Task: estimate the r²SCAN result for orthorhombic SrAl₂S₄ in Cccm.
Answer: computed energy band gap 1.76 eV

Task: estimate the r²SCAN result for orthorhombic ZrFeP in Pnma.
Answer: ρ_calc 6.78 g/cm3, E_compound − E_competing phases 24 meV per atom, energy of cohesion 5.59 eV/atom and N(EF) 0.41 per eV per atom

Task: estimate the r²SCAN result for a (010)-oriented surface of monoclinic Tl₁₁CuPa₄F₃₂ in Pm.
Answer: specific surface energy 0.24 J m⁻²

Q: What does r2SCAN+rVV10 give for rhombohedral Pt₃₃Te₃₁ in R3m (spin-unpolarized)?
A: The ρ_calc is 11.99 g/cm3, the energy of cohesion is 4.70 eV/atom and the N(EF) is 0.454 per eV per atom.

Task: estimate the r2SCAN+rVV10 result for a (010)-oriented surface of orthorhombic In₃SbS₂ in Pmn2₁.
Answer: workfunction 3.99 eV

Task: estimate the HSE06+D3 result for LiCd5InS7 in Pm.
Answer: magnetization M 0.00 μ_B/atom

Task: estimate the r2SCAN+U result for tetragonal Rb₃Li₂GaMo₄O₁₆ in I4̄2d.
Answer: shear modulus 14 GPa and Young modulus 36 GPa

Task: estimate the r²SCAN result for the (210) surface of zinc-blende GeSi in F-43m.
Answer: valence band maximum below the vacuum level 4.83 eV

Q: What does evGW0 give for GeSi7 in P-43m?
A: The computed energy band gap is 1.17 eV.

Task: estimate the PBEsol result for a (103)-oriented surface of orthorhombic La₃CTe in Pnma.
Answer: workfunction 2.83 eV

Task: estimate the r²SCAN result for a (151)-oriented surface of monoclinic Na₃Sr₂Ca₂In₃O₁₀ in C2/m.
Answer: specific surface energy 0.70 J m⁻²

Q: What does HSE06 give for orthorhombic BaIn₂Te₄ in Cccm?
A: The computed direct gap Eg^dir is 2.15 eV.

Q: What does r²SCAN give for tetragonal K₂Cu₂HfTe₄ in P4₂/mcm?
A: The shear modulus is 12 GPa and the Young modulus is 32 GPa.

Q: What does r²SCAN give for cubic Li₇AsO₂ in Fd3̄m?
A: The magnetization M is 0.00 μ_B/atom.

Task: estimate the r²SCAN result for the (0001) surface of Mn3Ir in P63/mmc.
Answer: H₂O adsorption energy (r2SCAN) -0.49 eV, NH₃ adsorption energy (r2SCAN) -0.76 eV and r2SCAN adsorption energy difference (H₂O minus NH₃) 0.28 eV

Task: estimate the r2SCAN+rVV10 result for V_Se⁰ in monoclinic Ra₃SnSi₃Se in Cc (Se-rich).
Answer: defect formation energy 4.59 eV

Q: What does r2SCAN+rVV10 give for a (100)-oriented surface of pyrite-type CoPS (spin-unpolarized)?
A: The specific surface energy is 1.62 J m⁻².

Q: What does HSE06 with spin-orbit coupling give for BaYAuTe3 in Cmcm?
A: The computed energy band gap is 0.97 eV.

Task: estimate the r²SCAN result for monoclinic AgVF₆ in P2₁/m (spin-unpolarized).
Answer: ρ_calc 3.93 g/cm3 and energy of cohesion 4.15 eV/atom

Q: What does r²SCAN give for a (210)-oriented surface of triclinic LaLu(BO₃)₂ in P1̄?
A: The specific surface energy is 0.75 J m⁻².

Q: What does r²SCAN give for Y3RhSb3 in P3m1 (elements: metals) (remark: another defect is cheaper)?
A: The minimum swap energy ΔE_swap over pairs of unlike atoms is 3.43 eV.

As measured, MgAl2S4 (Pnma) has a volume of 19.10 Å³/atom (diffraction).
Task: estimate the HSE06 result for olivine-type MgAl₂S₄.
Answer: volume 19.2 Å³/atom

Task: estimate the HSE06 result for orthorhombic Ca₂PtSi in Cmcm.
Answer: computed energy band gap 0.00 eV

Q: What does r²SCAN give for hexagonal ZrGa₂ in P6₃/mmc?
A: The magnetization M is 0.00 μ_B/atom.

Q: What does r²SCAN give for NiSn4 in P3121?
A: The ρ_calc is 7.73 g/cm3, the E_compound − E_competing phases is 120 meV per atom, the energy of cohesion is 3.50 eV/atom and the N(EF) is 0.40 per eV per atom.

Task: estimate the LDA result for rhombohedral Ni₄Ga₃Ge₄ in R3̄m.
Answer: shear modulus 54 GPa and Young modulus 144 GPa

Task: estimate the r²SCAN result for triclinic RbKHfO₂(O₂) in P1̄ (spin-unpolarized).
Answer: volume 17.3 Å³/atom

Task: estimate the r²SCAN result for monoclinic Li₃BaCaPN₄ in P2₁.
Answer: static εr 15.2

Task: estimate the r²SCAN result for orthorhombic ZnSiAs₂ in C222.
Answer: shear modulus 49 GPa and Young modulus 121 GPa

Task: estimate the r²SCAN result for a (0001)-oriented surface of trigonal Ti₃PtAu₂BN₂ in P3̄m1.
Answer: specific surface energy 0.91 J m⁻²

Task: estimate the PBEsol result for Rb3Nb8O12 in I4/mmm.
Answer: magnetization M 0.00 μ_B/atom

Task: estimate the r2SCAN+D4 result for triclinic LiC₃₂O₄N₂H₃₃ in P1.
Answer: volume 8.5 Å³/atom